Task: estimate the hybrid DFT (HSE06) result for monoclinic Sc4TeSe5 (C2).
Answer: Se–neighbour distance averaged over the 4 closest atoms 2.719 Å and Te–neighbour distance averaged over the 4 closest atoms 2.865 Å

Q: What does DFT (r2SCAN) give for ZnPb2Br5Cl (Cm)?
A: The mean bond length between the Zn site and its 6 nearest neighbours is 2.648 Å.

Task: estimate the hybrid DFT (HSE06) result for orthorhombic Cd3ZnTe3S (Pmm2) (-2% [001] uniaxial strain).
Answer: cell volume per atom 30.8 Å³ per atom

Q: What does DFT (r2SCAN) give for trigonal MgZnS2 (P3m1) (+3% [1-100] uniaxial strain)?
A: The lowest optical-branch frequency at the BZ center (negative for an imaginary mode) is 79.42 cm⁻¹, the average κ_L at 300 K is 15.54 W m-1 K-1, the lattice thermal conductivity κ_⊥ (normal to c) at 300 K is 16.72 W m-1 K-1, the lattice contribution to the c-axis thermal conductivity at 300 K is 13.19 W m-1 K-1 and the mean κ_lat of the monoisotopic crystal at T = 300 K is 16.20 W m-1 K-1.

Task: estimate the DFT-PBEsol result for monoclinic Zn3Pt6CoNi2 (C2/m) (lattice fixed to that of Mg3Pt6CoNi2).
Answer: magnetic moment per atom 0.34 μB per atom

In the lab, Ga2O3 (phase not stated) shows a band gap of 4.8 eV (native surface oxide on Ga).
Task: estimate the DFT-PBEsol result for Ga2O3 (P63/mmc).
Answer: theoretical band-gap energy 2.08 eV

Q: What does r²SCAN+D3(BJ)-ATM give for orthorhombic TlNbO4 (Pnc2)?
A: The static dielectric constant is 27.4.

Task: estimate the SCAN result for orthorhombic Ti2NbCoIr2Al6 (Amm2).
Answer: D(E) averaged from about 0.4 eV below to about 0.4 eV above E_F 0.466 states/eV per atom

In experiments on Ga3AlN4 (alloy, P63mc), the band gap is 3.95 eV (film, 106 nm, 300 K, spectroscopic ellipsometry).
Q: What does B1WC give for tetragonal Ga3AlN4 (I-42m)?
A: The theoretical minimum direct energy gap is 3.508 eV.

Q: What does rVV10 give for tetragonal Co2CrS4 (P-42m)?
A: The lowest optical-branch frequency at the BZ center (negative for an imaginary mode) is 115.3 cm⁻¹.

Experiment gives Ti2N (P42/mnm) a volume of 12.37 Å³/atom (diffraction).
Task: estimate the DFT (r2SCAN) result for ε-dititanium nitride.
Answer: cell volume per atom 12.3 Å³ per atom

Q: What does hybrid DFT (HSE06) give for tetragonal InAlP2 (P-4m2) (2 GPa)?
A: The volumetric change is -2.360 %.

Q: What does DFT-PBEsol give for tetragonal Mg3Pt2Au (P4/mmm)?
A: The cell volume per atom is 16.0 Å³ per atom.

Q: What does GW (G0W0 from HSE06) give for orthorhombic AgCu2PS4 (Pmn21) (+2.4% [010] uniaxial strain)?
A: The theoretical minimum direct energy gap is 2.494 eV.

Q: What does DFT (LDA) give for tetragonal Pb4SSe2Te (P4/mmm) (-1% equibiaxial strain in (001))?
A: The lowest optical-branch frequency at the BZ center (negative for an imaginary mode) is -30.10 cm⁻¹.

Task: estimate the GFN1-xTB (tight binding) result for rhombohedral InGa4As5 (R3m).
Answer: bulk modulus B_0 58 GPa